α-Tm2Si2O7: theory against experiment

Volume. Calculations give 11.51 Å³/atom with r2SCAN meta-GGA. Experiment gives 11.70 Å³/atom (diffraction).